formula, symmetry, system, theory, remark, result, lab value
Li2H4O2BrI, Pmm2, +0.5% uniaxial strain along [001], SevenNet-0+D3(BJ) (machine-learned potential), -, total energy per atom referenced to zero strain 0.034 meV atom⁻¹; uniaxial stress σ (positive in tension) 0.160 GPa, -
ordered In₀.₂Ga₀.₆Al₀.₂Sb, "Imm2, orthorhombic", -, GGA-PBEsol, without LO-TO splitting, highest optical phonon frequency at Γ 321 cm⁻¹, -
CsVOBrCl₃, "P1, triclinic", -1% biaxial strain in the (100) plane, r²SCAN, doubtful, mean high-frequency relative permittivity 3.315; zero-frequency electronic refractive index (directional average) 1.821, -
CaMgS2, Cmcm, -, LDA, -, E_f -1.87 eV/atom, -
IrAl₃, "Pm-3n, cubic", -, GGA-PBEsol, -, room-temperature resistivity 30.6 μΩ cm, -
Rh₅Pb, "R32, rhombohedral", -, GGA-PBEsol, -, mean atomic volume 14.9 Å³ per atom, -
chalcopyrite zinc germanium phosphide, -, -, PET-OMat-S+D3(BJ) (machine-learned potential), -, mean atomic volume 19.7 Å³ per atom, volume 20.05 Å³/atom (diffraction)
B₂NP, "R3m, rhombohedral", +0.75% biaxial strain in the (0001) plane, r²SCAN, -, total energy per atom referenced to zero strain 1.635 meV atom⁻¹; average in-plane stress (tensile positive) 3.934 GPa, -
MgTiIrZn, "F-43m, cubic", -, GGA-PBEsol, -, bulk elastic modulus 147 GPa, -
CaY3Pt4Cd2, C2, -, r²SCAN, -, D_calc 9.975 g/cc; average nearest-neighbour interatomic distance 2.792 Å; cell parameter a 7.417 Å; cell parameter along the b axis 8.227 Å; c-axis lattice parameter 7.414 Å; interaxial angle β in the conventional cell 105.1 degrees, -
BiTaO₄ (bismuth tantalate), "Cmc2₁, orthorhombic", -, MACE-MPA-0+D3(BJ) (machine-learned potential), -, mean atomic volume 13.9 Å³ per atom, BiTaO4 (Pnna): volume 13.72 Å³/atom (diffraction)
NaRh₃B, "P6/mmm, hexagonal", -, PET-OMAD-S (machine-learned potential), -, C11 250.3 GPa; C12 108.8 GPa; C13 96.12 GPa; C33 339.4 GPa; C44 -24.47 GPa, -
NbSe₃S₈, "C2, monoclinic", -, HSE06+D3(BJ), -, E_f -0.08 eV/atom, -
ScSO, "Cmce, orthorhombic", -, PET-MAD-S 1.6+D3(BJ) (machine-learned potential), -, mean atomic volume 13.8 Å³ per atom, -
Sc₃Tl₂InTe₆, "C2/m, monoclinic", -, BEEF-vdW, -, E_f -0.91 eV/atom, -
MgScCu3Ag, R3m, -, r²SCAN, without LO-TO splitting, highest optical phonon frequency at Γ 287 cm⁻¹, -
MoS3, Imma, -, GGA-PBEsol, -, mean atomic volume 18.6 Å³ per atom, -
Na₂LiInBr₂Cl₄, "P1, triclinic", -, r²SCAN+D3(BJ)-ATM, doubtful, hole effective mass m_h* harmonically averaged over directions 4.213 mₑ, -
CdBeSSe, "Pmn2₁, orthorhombic", +2.4% biaxial strain in the (001) plane, GGA-PBEsol, -, mean atomic volume 21.0 Å³ per atom, -
Ti₂V, "P-3m1, trigonal", -, r²SCAN, -, calculated electronic band gap 0.00 eV, -
W₂Nb, "Cmcm, orthorhombic", +2.4% biaxial strain in the (100) plane, GGA-PBEsol, -, calculated electronic band gap 0.00 eV, -
NiCuP₂, "P-3m1, trigonal", -, HSE, -, calculated electronic band gap 0.00 eV, -
MgAg2SnSe4, P-42m, +1.5% uniaxial strain along [001], PET-MAD-S 1.6 (machine-learned potential), -, lowest zone-center optical phonon frequency (negative if imaginary) 37.12 cm⁻¹, -
CoB (cobalt monoboride), "Cmcm, orthorhombic", -, HISS, -, electronic DOS in a window of about ±0.2 eV centered on the Fermi energy 0.158 states/eV per atom; avg. Fermi velocity v_F 4.773 10⁵ m/s, -
PoS2, P-1, -, r²SCAN+D3(BJ), -, mean atomic volume 27.0 Å³ per atom, -
Zr₆Nb, "R-3, rhombohedral", -, GGA-PBEsol, -, "C33 145.5 GPa; C44 7.93 GPa; Poisson's ratio (Hill) 0.434; speed of sound (longitudinal, polycrystalline) 4.064 km/s; polycrystalline shear wave velocity 1.391 km/s; elastic Debye temperature θ_D 169.8 K", -
Zr₂TaC₂N, "I4/mmm, tetragonal", -, HSE, -, mean atomic volume 12.0 Å³ per atom, -
KBaSeCl, P4/mmm, -, GGA-PBEsol, -, birefringence n_∥ − n_⊥ relative to the optic axis -0.210, -
MgB₂GeN₄, "I-42m, tetragonal", -, r²SCAN, without LO-TO splitting, highest optical phonon frequency at Γ 938 cm⁻¹, -
Rb₄Li₂BiSb, "Amm2, orthorhombic", -3% uniaxial strain along [001], GGA-PBEsol, -, mean atomic volume 38.7 Å³ per atom, -
TiTaNbC₃, "P-3m1, trigonal", -, PET-OMat-S (machine-learned potential), -, lowest zone-center optical phonon frequency (negative if imaginary) 71.47 cm⁻¹, -
HfTa₂Al₄, "I4/mmm, tetragonal", -, HSE, -, calculated electronic band gap 0.00 eV, -